FeTe (space group Cmcm, no. 63)
functional: DFT (PBEsol)
volume: 16.7 Å³/atom
measured: FeTe (P63/mmc): volume = 17.67 Å³/atom (diffraction)

Mg2BO3F (space group R-3c)
functional: PET-OMat-S (machine-learned potential)
volume: 16.3 Å³/atom
measured: Mg2BO3F (Pnma): volume = 9.69 Å³/atom (diffraction)